PET-OMAD-S+D3(BJ) (machine-learned potential) predicts that a Li substitutional on Cu (LiCu) (site 1 of 2) in kesterite Cu2ZnSnSe4 in No. 82 (1 in 8) has a substitutional energy of -1.77 eV. Experiment gives Ta2O5 (phase not stated) an electron affinity of 3.3 eV. r2SCAN gives the (0 0 1) B-Ta2O5 surface in No. 15 (8.0 Å film) an E_vac − E_CBM of 5.25 eV. HSE06 gives a neutral Ta-on-Al antisite (next to 6 Al and 6 Ta) in ZrTa3Al2C2 in P3m1 (32-atom cell, from the pure elements) (remark: doubtful: it includes the strain energy of another functional's geometry) an energy of formation of 1.16 eV. HSE06 predicts that a film with its surfaces parallel to the (101) planes of Ru2PtAl3 (about 11 Å thick ({310} on the underlying cubic axes), with Ge for the outermost Al) has a theoretical bandgap energy of 0.00 eV. r2SCAN predicts that orthorhombic Mg2Cd3O5 in No. 44 has a ΔE_f of -1.85 eV per atom. HSE06 predicts that the (110) surface of TaMo10 in C2/m (12.4 Å film) has an electronic density of states near the Fermi level (within about 0.2 eV) of 0.524 states/eV per atom. PET-MAD-S 1.6 (machine-learned potential) gives the (0 1 0) orthorhombic Sn3Si6C surface in No. 44 (5.9 Å film) a surface energy of 1.10 J/m². r2SCAN gives the (11-20) trigonal HfZr3Sb2P2 surface in No. 156 (3.8 Å film) (remark: doubtful) an electronic density of states near the Fermi level (within about 0.2 eV) of 0.482 states/eV per atom. HSE12 gives the (0 1 0) monoclinic Zr2Pt2Ga surface in No. 15 (8.4 Å film) an electronic density of states near the Fermi level (within about 0.2 eV) of 0.528 states/eV per atom. r2SCAN predicts that tetragonal CaRuSn in No. 129 has a V/N of 23.7 Å³/atom. PBEsol gives neutral Ag on the Ni site (AgNi) (site 3 of 4) in monoclinic Ni4AuAgIn6 in No. 10 (36-atom cell, from the pure elements) an energy of formation of 0.60 eV. HSE06 predicts that the (010) surface of TaWMo2 in Immm (11.2 Å film) (remark: doubtful: it includes the strain energy of another functional's geometry) has a surface energy of 3.30 J/m². HSE03 predicts that tetragonal BeCdO2 in No. 122 has a theoretical bandgap energy of 2.69 eV. r2SCAN predicts that a Zn substitutional on Ag (ZnAg) in tetragonal Ru6CoAg in No. 123 (1 in 4) has a lattice constant a of 3.765 Å, a lattice parameter c of 7.570 Å, a mean dopant-site bond length (CN = 12) of 2.688 Å and a change in average atomic volume of -0.619 %. MACE-MPA-0 (machine-learned potential) gives orthorhombic Lu2SnGeO7 in No. 74 a ΔE_f of -2.78 eV per atom. Experimentally, bulk BiSeI (Pnma) has a band gap of 1.29 eV (powder, diffuse reflectance). HSE06+D3 gives a freestanding sheet of monoclinic BiSeI in No. 11 (2 layers) a theoretical bandgap energy of 2.06 eV. r2SCANh gives monoclinic Zn2Si3O8 in No. 12 a theoretical maximum gap around the Fermi energy of 5.080 eV and a theoretical E_LUMO − E_HOMO of 5.080 eV. PBEsol+DMFT gives neutral Ni on the Zn site (NiZn) in tetragonal Fe2NiZnN in No. 123 (30-atom cell) a max. long-lived d moment (PM state) of 1.814 μ_B and a largest instantaneous d-shell magnetic moment of 2.329 μ_B. N12 gives the (11-20) surface of Nb3MoAl2C2 in P3m1 (7.7 Å film) an electronic density of states near the Fermi level (within about 0.2 eV) of 0.590 states/eV per atom. SevenNet-0 (machine-learned potential) gives a Hg substitutional on Na (HgNa) in trigonal Na2SnF6 in No. 162 (1 in 6) a substitutional energy of 4.25 eV. BEEF-vdW gives a Na substitutional on Ru (NaRu) in hexagonal Ru2B3 in No. 194 (1 in 16) an electronic density of states near the Fermi level (within about 0.4 eV) of 0.217 states/eV per atom. optB86b-vdW predicts that a Mo substitutional on Ti (MoTi) in MoSi2-type Ti2Pd in No. 139 (1 in 18) has an electronic density of states near the Fermi level (within about 0.4 eV) of 0.881 states/eV per atom. r2SCAN+SOC gives a neutral Pt interstitial in Pt5B2 in P-1 (28-atom cell) an electronic density of states near the Fermi level (within about 0.4 eV) of 0.427 states/eV per atom. r2SCAN gives the (1 1 0) tetragonal Li2BrI surface in No. 122 (10.7 Å film) an IP of 6.92 eV. Experiment gives Ga4PAs3 (alloy, F-43m) a band gap of 1.72 eV (film, photoluminescence). PBEsol predicts that a neutral P-on-As antisite (site 2 of 2) in Ga4PAs3 in P-4m2 (32-atom cell) has a theoretical maximum gap around the Fermi energy of 0.756 eV and a theoretical E_LUMO − E_HOMO of 0.756 eV. In the lab, MgZnO2 (alloy, P63mc) shows a band gap of 4.5 eV (film). HSE06 gives the (1 0 0) orthorhombic MgZnO2 surface in No. 33 (8.5 Å film) a theoretical E_g (direct) of 3.654 eV. MS1 gives a Ni substitutional on Al (NiAl) (next to 2 Al and 10 Pt) in orthorhombic Pt5Al3 in No. 55 (1 in 12) (remark: doubtful: the average over energy may be far from the value at the Fermi level itself, and can even change the other way) an electronic density of states near the Fermi level (within about 0.4 eV) of 0.354 states/eV per atom. optB88-vdW predicts that triclinic RbSnTe2S in No. 2 (remark: doubtful: it includes the strain energy of another functional's geometry) has a ΔE_f of -0.61 eV per atom. r2SCAN gives a Co substitutional on Pt (CoPt) (next to 8 Ni and 4 Pt) in orthorhombic Pt3Ni5 in No. 65 (1 in 12) an electronic density of states near the Fermi level (within about 0.4 eV) of 1.056 states/eV per atom, a spin polarization near E_F of -67.04 %, a total magnetization of the cell of 23.27 μ_B and a largest local magnetic moment (spin contribution) of 2.126 μ_B. SevenNet-l3i5 (machine-learned potential) gives CrMnRu2 in C2/m a V/N of 13.2 Å³/atom. PBEsol predicts that orthorhombic Rb2ZrBr3Cl3 in No. 42 (remark: doubtful: the cell and its end members may not have kept one structure) has an energy of mixing ΔE_mix (reference states: Rb2ZrBr6 and Rb2ZrCl6, both in space group Fm-3m) of 2.743 meV/atom. r2SCAN gives a neutral P-on-Pt antisite (11-fold site) in Pt5CdP in P4/mmm (28-atom cell, from the pure elements) an energy of formation of 1.03 eV.